Within DFT (r2SCAN), HfNb3Ge4Sb3Te (P4mm) is found to have a bulk modulus K of 116 GPa.
Within hybrid DFT (HSE06), PrOs2 (Fd-3m) (remark: 4f levels left out) is found to have a computed energy band gap of 0.00 eV.
Ta2CN (P4/mmm) was studied in DFT (r2SCAN), where its surface energy γ of the lowest-energy face in its most stable termination at the carbon-rich limit equals 1.45 J m⁻² and its Φ (lowest-energy face, lowest-energy termination, C-rich limit) equals 3.00 eV.
MgTa2O6 (magnesium tantalate) (I4_1/amd) was studied in hybrid DFT (HSE06), where its computed energy band gap equals 4.09 eV. Experimentally, MgTa2O6 (P42/mnm) has an optical gap of 4.28 eV (at an unstated temperature, from the absorption edge in transmission, on a single crystal).
Within DFT (r2SCAN), Ti2CS2 (P-3m1) is found to have a shear elastic modulus of 27 GPa and a Young's modulus of 68 GPa.
Within r²SCAN+U, GeV2MoO10 (P2_1) is found to have a D_calc of 3.44 g cm⁻³ and a decomposition energy (negative if stable) of 20 meV/atom.
ZnAs2O4 (zinc metaarsenite) (Pnma) was studied in r²SCAN+rVV10, where its formation energy from the elements equals -1.39 eV/atom.
ordered Mg0.625Zn0.375O (P4/mmm) (ion: H, by: interstitial, directions: 3) was studied in a search for hops corrected in HSE06 (with a learned potential, which alone relaxed some or all structures), where its E_m (H_i, 3D, HSE06) equals 0.45 eV.